Calculated properties

Crystal, Symmetry, Case, experiment, Method, Remark, Result
Ba4CaTiNb2O12, P63mc, -, -, HSE06, -, computed minimum direct energy gap 4.13 eV
AlSiCN, P3m1, -, -, HSE06, -, magnetic moment per atom 0.00 Bohr magnetons per atom
ZrTiNb2O6N2, P-1, -, -, DD-RSH-CAM with spin-orbit coupling, -, computed bandgap 3.93 eV
calcite-type InBO3, -, -, -, r2SCAN, -, mass density 5.49 g/cm³; energy above the convex hull of competing phases -90 meV atom⁻¹; cohesive energy of the solid 5.71 eV per atom
IrTeSe (001), Pnma, -, -, r2SCAN+rVV10, -, E_surf 0.83 J m⁻²
LaMnB4, Cmmm, -, -, r2SCAN, -, mass density 5.94 g/cm³; energy above the convex hull of competing phases 94 meV atom⁻¹; cohesive energy of the solid 5.77 eV per atom; DOS at the Fermi level 0.18 per eV per atom
YBi2AlO6, R3, -, -, a fit to the RPA's screening (on r2SCAN's bands), -, screening wavenumber 1.37 Å⁻¹
Ta5W2Mo2B2, Cmmm, -, -, r2SCAN, -, mass density 15.26 g/cm³; DOS at the Fermi level 0.37 per eV per atom
ZrOS, P213, -, -, r2SCAN+rVV10, -, rigidity modulus 59 GPa; E-modulus 157 GPa
BaNb2O6, Amm2, -, BaNb2O6 (P21/c): volume 13.86 Å³/atom (diffraction), r2SCAN, -, volume per atom 14.4 Å³/atom
SrPb4SeS4, I4/m, -, -, r2SCAN+rVV10, -, formation energy from the elements -1.02 eV per atom
V2GaN, P6_3/mmc, -, -, r2SCAN, -, formation energy from the elements -0.86 eV per atom
SiP2S6, R3, -, -, r2SCAN+rVV10, -, computed minimum direct energy gap 2.16 eV
Lu3As2Se, Immm, -, -, r2SCAN+rVV10, -, rigidity modulus 64 GPa; E-modulus 156 GPa
TlErSe2, R-3m, -, -, HSE06 with spin-orbit coupling where it matters, without spin-orbit coupling, electron effective mass m* 0.79 m_e
BiIn3Te2, P-3m1, spin-orbit: if heavy, -, "the Boltzmann equation for a metal (r2SCAN, scaled by Ziman's formula, with PBEsol's spin-orbit correction)", -, phonon contribution to the electrical resistivity at 77 K (Ziman formula) 7.12 μΩ·cm
Pd2AgHg (301), I4/mmm, -, -, PBEsol, -, work function 4.71 eV
LaSeS, Pnma, -, -, r2SCAN, -, incompressibility 68 GPa
NaSc4B4O2N, P-3m1, -, -, r2SCAN, -, formation energy from the elements -1.78 eV per atom
Sr2PaP3, C2/m, -, -, a fit to the RPA's screening (on r2SCAN's bands), -, screening wavenumber 1.25 Å⁻¹
BaMgSnWO6, R3m, -, -, the Bethe-Salpeter equation (on r2SCAN's bands), -, "BSE binding energy of the lowest singlet exciton 0.739 eV; exciton singlet–triplet splitting 197.0 meV; oscillator strength f of the lowest-energy bright exciton, maximized over light polarization 3.2 per nm³; total oscillator strength f_tot of the first bright exciton 1.06 per nm³; splitting between the lowest singlet and the first non-dark singlet 0.000 meV; energy of the first bright exciton relative to the lowest singlet 20 meV"
Sc4MgHfOs4, P4/m, -, -, PBEsol, -, formation energy from the elements -0.37 eV per atom
Tl2Te2O7, P1, -, -, r2SCAN, -, volume per atom 14.7 Å³/atom
OF2 (101), Aea2, -, -, r2SCAN+rVV10, -, E_surf 0.09 J m⁻²